| Crystal | Symmetry | Functional | Result | experimental value |
|---|---|---|---|---|
| Tl$_{3}$TaSe$_{6}$ | P1 | r2SCAN | mass per unit volume 6.67 g/cm3; formation energy with respect to competing phases 51 meV per atom; cohesive energy 3.46 eV/atom | - |
| SrRu$_{2}$B$_{2}$ | I4/mmm | PBE | mass per unit volume 6.09 g/cm3; formation energy with respect to competing phases -8 meV per atom; cohesive energy 5.85 eV/atom; density of states at the Fermi level 0.47 per eV per atom | - |
| Co$_{3}$Cr$_{2}$F$_{15}$ | Pnma | r²SCAN+U | atomic volume 12 Å³/atom | - |
| MnSbTe | P2$_{1}$3 | r2SCAN | mass per unit volume 6.38 g/cm3; cohesive energy 2.95 eV/atom; density of states at the Fermi level 0.283 per eV per atom | - |
| Tl2TeSe4 | Cmcm | r²SCAN+rVV10 | computed electronic band gap 0.4 eV | - |
| IrTeBr | P6$_{3}$mc | DD-r²SCANH with spin-orbit coupling | difference between the lowest direct and fundamental band gaps (E$_{dir}$ − E$_{g}$) in DD-r2SCANH 0.13 eV | - |
| Pa$_{5}$U$_{2}$N$_{12}$ | P$\bar{1}$ | PBE | maximum local moment m$_{max}$ 0.33 μ_B; J$_{s}$ 0.04 T; unsigned degree of spin polarisation at E$_{F}$ 99 %; energy gain of the FM state over the most stable alternative spin configuration 2 meV per magnetic atom | - |
| TiWB$_{2}$ | I4$_{1}$md | r2SCAN | elastic shear modulus 234 GPa; Young's modulus of elasticity 556 GPa | - |
| FeCl$_{2}$·2H$_{2}$O | Immm | r²SCAN+U+rVV10 | maximum local moment m$_{max}$ 3.40 μ_B; J$_{s}$ 0.00 T; energy gain of the FM state over the most stable alternative spin configuration -38 meV per magnetic atom | FeH4(ClO)2 (C2/m): saturation moment per atom = 0.4722 μB (in a saturating field, 4 K, static-field magnetization) |
| Ta3W5Ni4 | P4/mmm | r2SCAN | magnetic moment per atom 0.0 μB per atom | - |
| W$_{3}$Cr$_{3}$B$_{2}$C | P$\bar{6}$2m | PBE | heat of formation -0.2 eV/atom | - |
| low-temperature LaIr$_{2}$Si$_{2}$ | - | r2SCAN | elastic shear modulus 108 GPa; Young's modulus of elasticity 264 GPa | - |
| ζ-Fe2N-type W$_{2}$C | - | r2SCAN | heat of formation 0.0 eV/atom | W2C (phase not stated): formation enthalpy = -26.359 kJ/mol (298 K) |
| HgTe | P4/mcc | HSE06 | computed electronic band gap 1.2 eV | HgTe (zincblende, F-43m): band gap = 0.0 eV (298 K, zero-gap, direct) |
| Sc$_{2}$MnGe$_{2}$ | P4/mbm | PBE | maximum local moment m$_{max}$ 2.84 μ_B; J$_{s}$ 0.00 T; unsigned degree of spin polarisation at E$_{F}$ 0.0 %; energy gain of the FM state over the most stable alternative spin configuration -68.9 meV per magnetic atom | - |
| LuSc$_{2}$Te$_{2}$Br$_{5}$ | P$\bar{1}$ | r²SCAN+D4 | atomic volume 34 Å³/atom | - |